Calculated properties

With PET-OMAD-S (machine-learned potential), we obtain for K2AgAsI6 in Fm-3m (at 2 GPa) an atomic volume of 35.3 Å3/atom.

Calculations on Al3PAs2 in P3m1 with rSCAN yield an atomic volume of 22.0 Å3/atom.

With DFT (r2SCAN), we obtain for low quartz (silicon(IV) oxide) (-0.5% biaxial strain in the (0001) plane) an ε_⊥ (normal to the (0001) plane) of 0.139 %.

Calculations on AgH4GaO4 in P2/m (at 2 GPa) with PBE+D3(BJ) yield an atomic volume of 8.7 Å3/atom.

With DFT (r2SCAN), we obtain for scandium (Sc) in Fm-3m a D(E) averaged from about 0.2 eV below to about 0.2 eV above E_F of 1.926 states/eV per atom, a Fermi-surface average of v_F of 2.742 10⁵ m/s, a G_VRH of 17.46 GPa, a Hill-averaged Young's modulus of 47.02 GPa, an elastic constant C11 of 61.86 GPa and an elastic constant C12 of 45.84 GPa. As measured, Sc (P63/mmc) has a shear modulus of 29.4 GPa (298 K) and a Young's modulus of 74.4 GPa (CRC handbook value).

With DFT (PBE), we obtain for PdCoNi2 in P-6m2 a D(E) averaged from about 0.2 eV below to about 0.2 eV above E_F of 1.215 states/eV per atom, a Fermi-surface average of v_F of 2.800 10⁵ m/s, a near-E_F spin polarization of -70.44 % and a maximum local spin moment of 1.835 μB.

Calculations on Li2SrGeS4 in I-42m (+0.8% biaxial strain in the (001) plane) with DFT (LDA) yield a softest optical mode frequency at q = 0 (negative if unstable) of 104.8 cm^-1, an ε_∞ (isotropic average) of 5.315 and a mean long-wavelength refractive index of 2.305.

With DFT (PBEsol), we obtain for RuTe2 in Pa-3 a bulk modulus B of 128 GPa.

With DFT (PBEsol), we obtain for ZrTaTi2Si4 in Pmm2 (at 6 GPa) a unit-cell parameter a of 3.599 Å, a lattice parameter b of 7.507 Å, a unit-cell edge length c of 4.370 Å, a density of 6.754 g/cm3, a mean NN distance of 2.570 Å and a shortest center-to-vertex distance in the Ta coordination polyhedron of 2.655 Å.

Calculations on Ni3Cu3Sb2 in P-4m2 with MACE-MPA-0 (machine-learned potential) yield an atomic volume of 13.7 Å3/atom.

Calculations on Cd5Sn in R32 with DFT (PBEsol) yield a D(E) averaged from about 0.2 eV below to about 0.2 eV above E_F of 0.397 states/eV per atom.

With PET-OMAD-S (machine-learned potential), we obtain for Nb3Mo3PtAl in R3 a G_VRH of 94.08 GPa, a Hill-averaged Young's modulus of 244.5 GPa, an elastic constant C11 of 321.6 GPa, an elastic constant C12 of 137.0 GPa, an elastic constant C13 of 150.4 GPa and an elastic constant C33 of 308.4 GPa.

Calculations on HfPtAl2 in Pmc21 with DFT (PBEsol) yield a formation energy per atom of -0.54 eV per atom.

With WC, we obtain for indium monobismuthide (InBi) in Pmmn a DOS(E_F) of 0.464 states/eV per atom.

Calculations on tausonite (strontium titanium trioxide) with GW (G0W0 from LDA) yield a calculated E_g^dir of 3.761 eV. Experimentally, it has a smallest direct gap of 3.74 eV (photoelectrolysis quantum efficiency).

With GW (G0W0 from LDA), we obtain for InGa2P3 in P3m1 (+1.5% biaxial strain in the (0001) plane, other dimensions held) a calculated E_g^dir of 1.476 eV.

Calculations on TiZrO4 in P-4m2 (at 3 GPa) with B3LYP yield a calculated E_g^dir of 4.289 eV. Experiment gives TiZrO4 (alloy, Pbcn) at ambient pressure a band gap of 3.65 eV (diffuse reflectance at room temperature).

Calculations on Zr3NbN4 in Pm-3m with DFT (PBE) yield a calculated energy gap of 0.00 eV.

Calculations on Te2GeO6 in P21/c (+2% uniaxial strain along [001]) with PBE0@PBE yield a calculated energy gap of 5.89 eV.

Calculations on InAlP2 in P3m1 with DFT (PBEsol) (remark: without LO-TO splitting) yield an ω_max(Γ) of 412 cm^-1.

With DFT (PBEsol), we obtain for VNbO4 in Cmmm (at 10 GPa) a D(E) averaged from about 0.2 eV below to about 0.2 eV above E_F of 0.541 states/eV per atom and a near-E_F spin polarization of 80.69 %.

Calculations on PbHgSTe in P4/mmm with SCAN (remark: doubtful: it includes the strain energy of another functional's geometry) yield a formation energy per atom of -0.24 eV per atom.

With DFT (PBE), we obtain for CaAl2Si2-type BaMg2As2 in P-3m1 a density of 4.059 g/cm3, a mean NN distance of 2.853 Å, a unit-cell parameter a of 4.517 Å, a unit-cell edge length c of 7.775 Å and an As-site bond length averaged over the 4 nearest neighbours of 2.730 Å.

Calculations on Al3BN4 in Pm (at 6 GPa) with HSE06@PBE yield a calculated E_g^dir of 5.754 eV.